[r2SCAN meta-GGA] orthorhombic ordered BaTe0.2Se0.8 in Immm, no. 71: V/N = 38.2 Å³/atom
[DFT (PBEsol)] monoclinic ClHORb2 in P21/m, no. 11 (remark: doubtful): directionally averaged hole effective mass (harmonic mean) = 7.718 mₑ
[r2SCAN meta-GGA] Ba2SrCa7Mg2 in I4mm: near-Fermi-level density of states (DOS, window half-width ≈ 0.4 eV) = 1.111 states/eV per atom, highest Γ-point phonon frequency of the simulation cell = 191.1 1/cm, BaCa4Mg–BaSr4Mg mixing energy (P4/mmm endmembers as reference) = 4.32 meV per atom
[r²SCAN+D3(BJ)-ATM] monoclinic O6SnSr2Zr in C2/m, no. 12: theoretical Eg = 4.76 eV
[SCAN] tetragonal ordered Sn0.25Si0.75 in P-4m2, no. 115, uniaxial strain ∥ [100]: +1.5%: theoretical Eg = 0.38 eV
[r2SCAN meta-GGA] hexagonal BMg3N3 in P63/m, no. 176, 3 GPa: relative volume change = -1.977 %
[TPSS] trigonal AsBaO6Sb in P312, no. 149, 8 GPa: V/N = 14.0 Å³/atom
[DFT (PBEsol)] trigonal Cl6InMgTl in P312, no. 149: total (electronic + ionic) dielectric constant = 9.2
[PET-MAD-S 1.6 (machine-learned potential)] rhombohedral Cd2S7Zn5 in R3m, no. 160: G_Hill = 26.04 GPa, polycrystalline Young's modulus (Hill) = 69.41 GPa, single-crystal elastic constant C11 = 103.7 GPa, single-crystal elastic constant C12 = 52.10 GPa, single-crystal elastic constant C13 = 44.81 GPa, single-crystal elastic constant C33 = 133.1 GPa
[HISS] Zn2GaAl in C2/m, at 12 GPa (remark: without LO-TO splitting): ω_max(Γ) = 315 1/cm
[DFT-LDA] hexagonal Te2Ti in P63/mmc, no. 194: theoretical Eg = 0.00 eV [measured: Te2Ti (P-3m1): band gap 0 eV (metallic, no gap)]
[HSE06 hybrid DFT] rhombohedral CaMgTe2 in R-3m, no. 166: theoretical min. direct gap = 3.127 eV
[rVV10] monoclinic BiGaIn2S6 in Cm, no. 8: ΔEf = -0.57 eV/atom
[DFT (PBEsol)] orthorhombic AgBaCaIrN in Imma, no. 74, (001) in-plane biaxial strain of -1% (remark: without LO-TO splitting): ω_max(Γ) = 932 1/cm
[OFR2] Na2LaBiTe3S in Pm (remark: doubtful): directionally averaged hole effective mass (harmonic mean) = 0.584 mₑ
[HISS] cubic AgCuRhTa in F-43m, no. 216: theoretical Eg = 0.00 eV